First-principles data

Q: What does PBEsol give for ScInN$_{2}$ in No. 164 (remark: doubtful: it includes the strain energy of another functional's geometry)?
A: The formation energy is -0.97 eV atom⁻¹.

Task: estimate the LDA result for NbPtNi in Imm2 (on the lattice of VPtNi).
Answer: density of states within about 0.2 eV of the Fermi energy 0.580 states/eV per atom and mean Fermi velocity ⟨v$_{F}$⟩ 5.270 10⁵ m/s

Task: estimate the r2SCAN result for Cd$_{4}$HfSnO$_{8}$ in No. 10 (external pressure of 2.5 GPa).
Answer: CBM effective mass 0.23 m₀

Q: What does PBEsol give for In$_{2}$GaPAs$_{2}$ in No. 8 (-1% [001] uniaxial strain)?
A: The lattice parameter a is 18.16 Å, the lattice constant b is 4.156 Å, the lattice parameter c is 8.232 Å, the crystallographic density D$_{x}$ is 5.270 g cm⁻³, the mean nearest-neighbour distance is 2.472 Å and the minimum distance from As to its nearest neighbors is 2.455 Å.

Task: estimate the PBE result for Co2V4Si5 in Ibam.
Answer: formation energy -0.51 eV atom⁻¹

Task: estimate the rev-vdW-DF2 result for AlB$_{3}$N$_{4}$ in No. 25.
Answer: average volume per atom 10.4 Å³ per atom

Task: estimate the PBE result for Al$_{3}$As$_{2}$Sb in No. 156 (-3% equibiaxial strain in (11$\bar{2}$0)).
Answer: energy difference ΔE with respect to the unstrained lattice 18.78 meV/atom and half-trace of the in-plane stress tensor (compression negative) -3.953 GPa

Task: estimate the LDA result for BaSr$_{2}$Sn$_{3}$O$_{6}$ in No. 5 (-1.2% equibiaxial strain in (001)) (remark: doubtful: the gap is so narrow that the bands may be crossed or inverted).
Answer: theoretical E$_{g}$ 0.06 eV

Q: What does PET-OMat-S (machine-learned potential) give for PbHg$_{3}$SeTe$_{3}$ in No. 123?
A: The average volume per atom is 29.8 Å³ per atom.

Task: estimate the r2SCAN result for Al$_{3}$PAsSb in No. 156.
Answer: average volume per atom 24.1 Å³ per atom

Q: What does SevenNet-0+D3(BJ) (machine-learned potential) give for TaAs in No. 109 (ε$_{biax}$ = -2.25% in the (001) plane, all other strains zero) (remark: without LO-TO splitting)?
A: The highest optical phonon frequency at Γ is 257 cm-1.
Experiment gives TaAs (I41md) a highest zone-centre phonon of 261 cm⁻¹ (at room temperature, by polarised Raman scattering, on a single crystal).

Task: estimate the PBE+D3(BJ) result for TaWMo$_{2}$S$_{8}$ in No. 25 (+1.2% [100] uniaxial strain).
Answer: lattice parameter a 3.229 Å, lattice constant b 11.96 Å, lattice parameter c 5.518 Å, crystallographic density D$_{x}$ 6.337 g cm⁻³, mean nearest-neighbour distance 2.411 Å and minimum distance from S to its nearest neighbors 2.404 Å

Q: What does PBE0@PBE give for wurtzite GaN in No. 186 (-1.2% equibiaxial strain in (11$\bar{2}$0))?
A: The theoretical minimum direct band gap is 3.687 eV.
As measured, unstrained GaN (hexagonal, P63mc) has a band gap of 3.45 eV.

Q: What does MACE-MPA-0 (machine-learned potential) give for PdPtNi in No. 156?
A: The average volume per atom is 14.2 Å³ per atom.

Q: What does PBEsol give for an atomically thin sheet of In$_{2}$GaTe$_{3}$ (at the lattice parameters of In$_{2}$GaSe$_{3}$)?
A: The ionisation energy is 4.60 eV.

Q: What does LDA give for MgLaYO$_{4}$ in No. 107?
A: The CBM effective mass is 0.52 m₀.

Q: What does revPBE give for YGaAl4N6 in Cm (on the lattice of ScGaAl4N6)?
A: The CBM effective mass is 0.30 m₀.

Q: What does PBEsol give for TaNbN2 in P3m1?
A: The density of states within about 0.4 eV of the Fermi energy is 0.307 states/eV per atom.

Q: What does RPBE give for NiGeS$_{2}$ in No. 164 (remark: doubtful: it includes the strain energy of another functional's geometry)?
A: The formation energy is -0.02 eV atom⁻¹.

Task: estimate the r²SCAN+D4 result for hexagonal La$_{2}$O$_{3}$ in No. 164 (+0.75% equibiaxial strain in (10$\bar{1}$0)).
Answer: energy difference ΔE with respect to the unstrained lattice 0.521 meV/atom and half-trace of the in-plane stress tensor (compression negative) 0.840 GPa

Task: estimate the r²SCAN+rVV10 result for TlGaSb2 in P4/mmm (remark: doubtful).
Answer: mean Fermi velocity ⟨v$_{F}$⟩ 9.259 10⁵ m/s

Task: estimate the LDA result for Al8Te3Se2S3 in P4mm.
Answer: density of states within about 0.4 eV of the Fermi energy 0.289 states/eV per atom

Task: estimate the GW (G0W0 from PBE) result for cubic perovskite KCdF$_{3}$ (external pressure of 12 GPa).
Answer: theoretical E$_{g}$ 6.16 eV

Task: estimate the HSE06@PBE result for Ge$_{3}$Hf$_{3}$N$_{8}$ in No. 174.
Answer: theoretical E$_{g}$ 2.90 eV